With r2SCAN meta-GGA, we obtain for triclinic Ti₁₃Co₂ [P-1, no. 2] an atomic volume of 16.2 A^3/atom.

With r2SCAN meta-GGA, we obtain for triclinic NaCa₃Gd₄Ti₃Ta₄NbO₂₈ [P1, no. 1] an atomic volume of 12.3 A^3/atom.

With r2SCAN+rVV10, we obtain for orthorhombic TaW₂ReS₈ [Pmmn, no. 59] an atomic volume of 18.3 A^3/atom.

With r2SCAN meta-GGA, we obtain for hexagonal Li₂Pd₃ [P6₃/mmc, no. 194] an atomic volume of 13.9 A^3/atom.

Calculations on trigonal LiGa₂Al₄SnAs₇ [P3m1, no. 156] with r2SCAN meta-GGA yield an atomic volume of 23.0 A^3/atom.

Calculations on orthorhombic actinium sesquioxide [Pnma, no. 62] with r2SCAN meta-GGA yield an atomic volume of 17.8 A^3/atom. As measured, Ac2O3 (P-3m1) has a volume of 18.16 Å³/atom (diffraction).

Calculations on rhombohedral SrCdSn₂O₆ [R3, no. 146] with HSE06 hybrid DFT yield an atomic volume of 13.8 A^3/atom.

With r2SCAN meta-GGA, we obtain for MgCd2ZnSb4 [P21] an atomic volume of 27.9 A^3/atom.

With HSE06 hybrid DFT, we obtain for tetragonal zinc thioindate [I-4, no. 82] an atomic volume of 24.5 A^3/atom. Measurements on ZnIn2S4 (R3m) find a volume of 22.90 Å³/atom (diffraction).

With r2SCAN meta-GGA, we obtain for tetragonal Ti₃NbN₄ [I4/mmm, no. 139] an atomic volume of 9.8 A^3/atom.

With r2SCAN+U, we obtain for PtVO4 [P-421m] an atomic volume of 10.3 A^3/atom.

With r2SCAN+D4, we obtain for CdCN2 [P63/mmc] an atomic volume of 13.1 A^3/atom. As measured, CdCN2 (R-3m) has a volume of 13.10 Å³/atom (diffraction).